According to DFT (LDA), WTiSe2Te2 (P-6m2) has a density of states within about 0.2 eV of the Fermi energy of 0.453 states/eV per atom. According to LAK, ZrTiSi2 (Pmmm) has a density of states within about 0.2 eV of the Fermi energy of 0.454 states/eV per atom and a mean magnitude of the group velocity on the Fermi surface of 4.907 10⁵ m/s. At the DFT-PBE level, CGe4Si5 (R3m, No. 160) (+1% biaxial strain parallel to (0001)) shows a density of states within about 0.2 eV of the Fermi energy of 0.066 states/eV per atom, a strain energy Es of 2.219 meV atom⁻¹ and an average in-plane normal stress (+ tensile, − compressive) of 1.812 GPa. According to TPSS, AgAl2Co (P4/mmm, No. 123) (P = 6 GPa) has a density of states within about 0.2 eV of the Fermi energy of 0.278 states/eV per atom, a mean magnitude of the group velocity on the Fermi surface of 7.549 10⁵ m/s, a spin polarization near EF of 22.61 % and a highest spin magnetic moment among all atomic sites of 0.545 Bohr magnetons. According to DFT-PBE, GaPtSc2 (Fm-3m, No. 225) has a density of states within about 0.2 eV of the Fermi energy of 0.596 states/eV per atom and a mean magnitude of the group velocity on the Fermi surface of 4.734 10⁵ m/s. According to WC, Hg2O (Pn-3m, No. 224) (remark: doubtful) has a density of states within about 0.2 eV of the Fermi energy of 0.221 states/eV per atom. According to DFT-PBE, GeInNi2 (Fm-3m, No. 225) has a density of states within about 0.2 eV of the Fermi energy of 0.393 states/eV per atom and a mean magnitude of the group velocity on the Fermi surface of 6.113 10⁵ m/s. According to DFT (LDA), TaMoS4 (P-6m2) (+1% biaxial strain in the (0001) plane) has a density of states within about 0.2 eV of the Fermi energy of 0.399 states/eV per atom. According to DFT-r2SCAN, C3Ta2Ti (P-3m1, No. 164) (with the lattice vectors of HfTa2C3) has a density of states within about 0.2 eV of the Fermi energy of 0.317 states/eV per atom. According to DFT-PBEsol, InS (Fm-3m, No. 225) (with the lattice vectors of InSe) has a density of states within about 0.2 eV of the Fermi energy of 0.542 states/eV per atom. At the LDA (VWN) level, NbW3 (P4/mmm, No. 123) shows a density of states within about 0.2 eV of the Fermi energy of 0.385 states/eV per atom and a mean magnitude of the group velocity on the Fermi surface of 8.079 10⁵ m/s. According to RPBE, Ag2PbHfO4 (P-3m1) has a density of states within about 0.2 eV of the Fermi energy of 0.407 states/eV per atom. At the DFT-PBE level, PPb5 (R32, No. 155) shows a density of states within about 0.2 eV of the Fermi energy of 0.560 states/eV per atom. At the DFT-PBE level, Cd7Pb (P4/mmm, No. 123) shows a density of states within about 0.2 eV of the Fermi energy of 0.378 states/eV per atom. At the DFT-PBE level, Hf2CSi (Pmmn) shows a density of states within about 0.2 eV of the Fermi energy of 0.258 states/eV per atom. At the DFT-PBEsol level, GaMn3 (Pm-3m, No. 221) shows a density of states within about 0.2 eV of the Fermi energy of 1.366 states/eV per atom, a mean magnitude of the group velocity on the Fermi surface of 2.042 10⁵ m/s, a spin polarization near EF of 51.27 % and a highest spin magnetic moment among all atomic sites of 1.410 Bohr magnetons. When GaMn3 (I4/mmm) is measured, the ordered moment is 3 μB (powder, for Mn, neutron diffraction).